First-principles data

formula, symmetry, system, theory, remark, optical dielectric constant, lab value
Mg3(BO3)2, Pnnm, -, r²SCANh, -, 2.70, -
melilite-type dicalcium magnesium disilicate, -, -, PBE0, -, 2.65, -
orthorhombic calcium metatantalate, -, -, HSEsol, -, 4.30, -
β-cadmium diphosphide, -, -, r²SCAN0, -, 7.71, "CdP2 (tetragonal): electronic permittivity 8.1 (single crystal, in the basal plane, 300 K, infrared reflectivity oscillator fit)"
tetragonal scheelite bismuth vanadium tetraoxide, -, -, PBE0, -, 5.83, -
PbHfO3, Pbam, -, r²SCAN0, -, 4.95, -
sodium iodide (NaI), "Fm-3m, no. 225", -, r²SCANh, -, 3.10, electronic permittivity 2.93
monoclinic dilithium carbonate, -, -, r²SCAN+D3, -, 2.36, -
defect stannite In2HgTe4, -, at the r2SCAN+rVV10 geometry, HSE06, on the structure from r²SCAN+rVV10, 9.20, "electronic permittivity 8.57 (defect stannite, single crystal, in the basal plane, 300 K, infrared reflectivity)"
zinc-blende silver monoiodide, -, -, HSE06+D3, -, 4.48, electronic permittivity 4.9 (zincblende)
CdCl2-type nickelous iodide, "R-3m, no. 166", -, HSEsol, -, 5.51, -
TbFeO3, Pnma, -, PBEsol+U, "on the crystal relaxed again in that, with a U of 3.5 eV on Fe", 6.45, "electronic permittivity 4.79 (orthorhombic perovskite, single crystal, along b, 300 K, infrared reflectivity fit)"
calcium wolframate (CaWO4), "I41/a, no. 88", based on the r2SCAN crystal structure, HSE06, on the structure from r²SCAN, 3.45, "electronic permittivity 3.5 (single crystal, along c)"
KF, Fm-3m, -, PBE+D3, -, 1.99, electronic permittivity 1.85
green phase Gd-211, -, geometry: r2SCAN+U, HSE06, on the structure from r²SCAN+U, 4.35, -
rutile zinc(II) fluoride, "P42/mnm, no. 136", based on the r2SCAN crystal structure, r²SCAN with independent particles and G0W0's gap, -, 2.13, -